First-principles data

When TlAlAs$_2$ (No. 123) is calculated with DFT-r2SCAN, the DOS within ~0.2 eV of E$_F$ is 0.384 states/eV per atom.
When Mg$_2$Fe$_2$SiO$_7$ (No. 113) is calculated with DFT-r2SCAN, the magnetic moment is 0.00 μB/atom.
In the lab, LaIr5 (P6/mmm) shows a volume of 17.63 Å³/atom (diffraction). We ran DFT-PBEsol on LaIr$_5$ (No. 191) and found that its volume per atom is 17.5 Å3/atom.
When TaSbS$_5$ (No. 6) is calculated with DFT-PBE (remark: doubtful), the reciprocal of the direction-averaged inverse hole effective mass is 1.679 m_0.